Calculated properties

DFT (PBEsol) gives zircon VGdO<sub>4</sub> (+1.5% biaxial strain in the (100) plane, other dimensions held) a calculated band gap of 2.84 eV. DD-r2SCANH predicts that cubic perovskite TiSrO<sub>3</sub> (+2.4% biaxial strain in the (111) plane) has a calculated band gap of 3.53 eV. In experiments on unstrained TiSrO3 (Pm-3m), the band gap is 3.2 eV (298 K). DFT (r2SCAN) gives Cd<sub>6</sub>HgZn<sub>3</sub>S<sub>2</sub>Te<sub>8</sub> (#1) a calculated band gap of 0.89 eV. hybrid DFT (HSE06) gives B6P5Sb (Cm) a calculated band gap of 1.11 eV. DFT (r2SCAN) predicts that Cd2SnS2Te (I4/mmm) has a calculated band gap of 0.00 eV. GW (G₀W₀@PBEsol) gives C<sub>18</sub>Br<sub>6</sub> (#43) (at 3 GPa) a calculated band gap of 2.10 eV. HSE06+D3 gives C<sub>6</sub>H<sub>10</sub>N<sub>2</sub>O<sub>4</sub> (#72) (at 2 GPa) a calculated band gap of 2.34 eV. r2SCAN+D3(BJ) predicts that C<sub>7</sub>H<sub>8</sub>S (#4) (+3.6% biaxial strain in the (010) plane) has a calculated band gap of 3.79 eV. hybrid DFT (HSE06) gives UAsSe (I4/mmm) a calculated band gap of 0.00 eV. Experimentally, UAsSe (PbFCl type, P4/nmm) has a band gap of 0 eV (metallic, no gap). SCAN gives Tl<sub>2</sub>SCl<sub>4</sub>Br<sub>2</sub> (#139) a calculated band gap of 1.99 eV. hybrid DFT (HSE06) predicts that CsIBr (#8) (Cm order with 100% unlike pairs) has a calculated band gap of 2.82 eV. hybrid DFT (HSE06) gives CrCoSb (#62) (remark: doubtful: it relaxed to a cell whose proportions differ from the given one's by over 8%) a calculated band gap of 0.00 eV. vdW-DF2 gives Pd<sub>3</sub>V<sub>4</sub>Ti<sub>2</sub> (#42) (+3% shear strain between [010] and [001]) a calculated band gap of 0.00 eV. TASK gives LuCuO2 (R-3m) (-1.6% uniaxial strain along [1-100]) a calculated band gap of 3.20 eV. TPSSh predicts that TeO<sub>3</sub> (#167) (+6.75% shear strain between [1-100] and [11-20]) has a calculated band gap of 2.38 eV. In the lab, unstrained TeO3 (R-3c) shows a band gap of 3.1 eV (reanalysis of a published diffuse reflectance spectrum). HSEsol predicts that AuSr<sub>2</sub>SbO<sub>6</sub> (#12) (on the lattice of Sr2AuBiO6) has a calculated band gap of 3.20 eV.